Pt₂Al₃ (P3̄m1, No. 164), Pd_Pt, 1 in 12 by DFT-PBE => substitution energy 0.65 eV
B1 strontium sulfide, Ba_Sr, 1 in 16 by revPBE+D3(BJ) => theoretical widest gap near the Fermi level 2.512 eV, theoretical gap between filled and empty levels 2.512 eV [expt.: undoped SrS (face-centred cubic, Fm-3m): band gap = 4.3 eV]
Ba₂Ni₅Ge₄ (C2/m, No. 12), (100)-oriented surface, 5.4 Å film by DFT-PBEsol => mean distance to the nearest neighbour 2.458 Å, distance between the film's outermost nuclei 3.710 Å, shortest distance between two atoms 2.299 Å
wurtzite CdTe (P63mc), (11-20) surface, 9.2 Å film by optB88-vdW => electron affinity 4.00 eV [expt.: CdTe (F-43m): electron affinity = 4.28 eV]
hcp nickel (P6₃/mmc, No. 194), (0001)-oriented surface, 18.4 Å film by DFT-PBE => theoretical band gap 0.00 eV [expt.: bulk Ni (Fm-3m): band gap = 0 eV (a metal, no gap)]
InGaSe2 (R3m), sheet, 2 layers by PBE+D3(BJ) (remark: doubtful) => electron affinity 4.67 eV
wurtzite zinc sulfide, (101̄0)-oriented surface, 6.7 Å film by PET-OMat-S+D3(BJ) (machine-learned potential) => surface energy 0.61 J/m²
Ca3P2O8 (R-3m) by HSE06@PBE => theoretical band gap 7.59 eV
Mg2AgZn (Fm-3m), (110) surface, 14.1 Å film by PBE+D3(BJ) => theoretical band gap 0.00 eV
W₂MoN₃ (P6̄m2, No. 187) by DFT-PBEsol => elastic constant C33 730.3 GPa, elastic constant C44 106.0 GPa, Poisson's ratio (Hill average) 0.311, longitudinal speed of sound in a polycrystal 6.631 km/s, transverse speed of sound in a polycrystal 3.473 km/s, elastic Debye temperature 535.8 K
body-centered cubic molybdenum by DFT-PBE => volume 15.7 Å³ per atom [expt.: volume = 15.59 Å³/atom (diffraction)]
NbW₂MoSe₈ (Pmm2, No. 25), Te_Se (next to 2 Mo and 1 W), 1 in 16 by DFT-r2SCAN (remark: doubtful: it includes the strain energy of another functional's geometry) => substitution energy 0.73 eV
Cu2Sb (P4/nmm), (100) surface, 4.0 Å film by DFT-PBE => work function 4.78 eV
MoSeTe (R3m, No. 160), free-standing 2D crystal, 1 layer by PBE+D3(BJ) => formation energy -0.33 eV per atom
cubic perovskite yttrium orthoaluminate by DFT-r2SCAN => theoretical band gap 3.43 eV
InGaTe2 (R-3m) by PW91 (remark: doubtful) => density of states within about 0.4 eV of the Fermi level 0.371 states/eV per atom
Ba2HfS4 (I4/mmm) by DFT-PBE => lattice constant a 4.965 Å, lattice constant c 15.86 Å [expt.: a = 4.834, c = 15.842 Å (powder X-ray diffraction)]
LaMnSi₂ (Cmcm, No. 63), (001)-oriented surface, 4.0 Å film by RPBE => work function 3.07 eV
ordered Sn₀.₅Ge₀.₅ (F4̄3m, No. 216), (110)-oriented surface, 11.0 Å film, hydrogen-capped by DFT-PBEsol => electron affinity 4.13 eV
ordered NbAs₀.₂₅P₀.₇₅ (C2, No. 5) by AM05 => density of states within about 0.4 eV of the Fermi level 0.269 states/eV per atom
HfSeS (P3m1, No. 156), Ga_Hf (site 1 of 2), 1 in 8 by r2SCAN+D3(BJ) => substitution energy 4.62 eV
FeTi₂S₄ (C2/m, No. 12), (001)-oriented surface, 5.1 Å film by SevenNet-0 (machine-learned potential) => surface energy 1.33 J/m²
Cr₂S₃ (chromium(III) sulfide) (R3̄, No. 148), V_Cr[0] (site 2 of 3), 30-atom cell by DFT-PBEsol (remark: doubtful: the moment doesn't fit the electron count, so bands are partly filled on this k-mesh) => theoretical widest gap near the Fermi level 0.202 eV, theoretical gap between filled and empty levels 0.000 eV [expt.: undoped Cr2S3 (R-3): band gap = 0.98 eV (powder, UV-Vis absorption)]
paraguanajuatite (bismuth selenide), free-standing 2D crystal, 3 layers by DFT-PBE => electron affinity 5.11 eV
NbTiO₄ (Cmmm, No. 65), (100)-oriented surface, 10.0 Å film by DFT-PBEsol => density of states within about 0.2 eV of the Fermi level 0.451 states/eV per atom
Ta2W4CN5 (Cm) by PET-OMat-S (machine-learned potential) => volume 10.6 Å³ per atom
tetragonal silicon disulfide, (110)-oriented surface, 11.7 Å film by HSEsol => electron affinity 4.08 eV
rhombohedral barium titanate, F_O, 1 in 21 by r2SCAN+rVV10 (remark: doubtful: it includes the strain energy of another functional's geometry) => substitution energy -0.70 eV
Fe₂Ni (P3̄m1, No. 164), (101̄0)-oriented surface, 7.0 Å film by DFT-PBEsol => work function 4.80 eV
CoPt₂NiSi₂ (R3m, No. 160) by DFT-PBE => lattice constant a 3.850 Å, lattice constant c 19.56 Å, density 11.19 g/cm³, mean distance to the nearest neighbour 2.308 Å, shortest distance between two atoms 2.257 Å
rock-salt InAs (Fm-3m), (001) surface, 11.5 Å film by PBE+D3(BJ) => work function 4.52 eV [expt.: InAs (zincblende, F-43m): work function = 4.55 eV]
ordered W₀.₅Mo₀.₅Se₀.₅Te₁.₅ (P3m1, No. 156), V_W[0], 24-atom cell, from the pure elements by rev-vdW-DF2 => formation energy 2.96 eV